1. Mn31TcN32 (space group I4/mmm): r²SCAN net moment 0.02 μB per atom
2. trigonal AgNb2S4 (space group P3m1): r2SCAN+rVV10 barrier to sliding 2.86 meV/Å², barrier to sliding, at the harder gap if there are two 2.86 meV/Å²
3. cubic Sc3MgO (space group Pm-3m), (100) facet: r²SCAN (remark: on the Sc2O side of (100), with the saddle 0.32 eV below the gas) barrier to splitting gaseous NH3 in r2SCAN 0.00 eV
4. cubic Y2GeTe4 (space group Fd-3m): HSE calculated least direct gap 1.20 eV, calculated band gap with spin-orbit coupling 1.05 eV
5. orthorhombic V2Rh5Ge (space group Cmmm): r²SCAN energy of formation -0.48 eV per atom
6. monoclinic BaSn3S4 (space group Cm): an optimally tuned hybrid with spin-orbit coupling calculated band gap 1.74 eV
7. orthorhombic elemental boron (space group Pnnm), Na(B) center: the study of a defect (r2SCAN, against HSE06's band edges) defect's formation energy in mid-gap, under the growth that favours it 4.41 eV
8. DyGa3 (space group Pm-3m): r²SCAN density 8.15 g/cm³, energy above competing phases 33 meV/atom, states at Fermi level 0.42 per eV per atom
9. orthorhombic tin(II) sulfate (space group Pnma): r2SCAN+rVV10 volume 13.8 Å³ per atom [measured: volume = 13.87 Å³/atom (diffraction)]
10. cubic Zn26SnS27 (space group F-43m): r2SCANh calculated band gap 1.58 eV
11. rhombohedral tricalcium uranate (space group R-3), (01-12) facet: the study of adsorption in HSE06 (starting from r2SCAN's structures) adsorption energy of H by HSE06 -0.98 eV
12. orthorhombic Zr4ZnO2 (space group Cmcm): r²SCAN density 7.10 g/cm³, energy above competing phases 83 meV/atom, cohesive energy 5.97 eV/atom, states at Fermi level 0.40 per eV per atom
13. TiV2Mo (space group Immm), (015) surface: r2SCAN+rVV10 surface energy 2.75 J/m²
14. Mg2Ge2As3P (space group C2): DD-RSH-CAM with spin-orbit coupling calculated band gap 1.90 eV
15. monoclinic Mg2ZnS3 (space group Cc), start: r²SCAN: GW (G0W0 from r2SCAN) calculated band gap 4.85 eV
16. Sc5ZrN4 (space group C2/m), neutral N vacancy, N-rich: r²SCAN defect formation energy 4.41 eV
17. orthorhombic Sc4As3Se (space group Cmmm): r²SCAN density 4.91 g/cm³, energy above competing phases 1 meV/atom, cohesive energy 5.10 eV/atom, states at Fermi level 0.24 per eV per atom
18. PtCr2O8 (space group C2/m): r2SCAN+rVV10 density 5.14 g/cm³, energy above competing phases 27 meV/atom, cohesive energy 4.70 eV/atom
19. BaCuSn2 (space group Cmcm), (110) surface: r²SCAN adsorption energy of H2O by r2SCAN -0.83 eV, adsorption energy of NH3 by r2SCAN -0.65 eV, adsorption energy of H2O less that of NH3 by r2SCAN -0.179 eV
20. monoclinic RbCO2F (space group P21/m): r²SCAN calculated band gap 5.80 eV
21. cubic Mn3Co4Ga (space group Im-3m), (110) facet: RPBE adsorption energy of whole N2 in RPBE -0.40 eV
22. CrNiRh2 (space group P4/mmm): r²SCAN largest atomic moment 2.67 μB, magnetisation 0.17 T, size of the spin polarisation at Fermi level 55 %, lead of parallel spins over the best other order 28 meV per magnetic atom
23. Ba2ZnO3 (space group C2/c): GGA-PBEsol volume 17.0 Å³ per atom [measured: volume = 17.36 Å³/atom (diffraction)]
24. monoclinic Y5S2 (space group C2/c): r²SCAN calculated band gap 0.00 eV
25. SnIrSe (space group P21/c): optB86b-vdW energy of formation -0.39 eV per atom
26. orthorhombic NaYIrO4 (space group Pnma): r²SCAN volume 12.2 Å³ per atom
27. hexagonal TiCo6Ge6 (space group P6/mmm): r²SCAN shear modulus 113 GPa, Young's modulus 283 GPa
28. tetragonal WMo8 (space group I4/mmm), (631) facet, slab: large: RPBE adsorption energy of H by RPBE -0.74 eV
29. hexagonal YRhSn (space group P-62m), (11-21) facet: RPBE adsorption energy of H by RPBE -0.39 eV, adsorption energy of S by RPBE -1.83 eV, adsorption energy of H less that of S by RPBE 1.44 eV
30. tetragonal NbO(AsO4) (space group P4/n): r²SCAN density 4.67 g/cm³, energy above competing phases -49 meV/atom, cohesive energy 5.47 eV/atom
31. Zn4Te3Se (space group P-43m): derived from a search for surface states (r2SCAN+rVV10) share of the crystal's semilocal gap that the face keeps 100 %
32. trigonal CaCd2P2 (space group P-3m1): DD-RSH-CAM with spin-orbit coupling calculated excess of the least direct gap over the band gap by DD-RSH-CAM 0.00 eV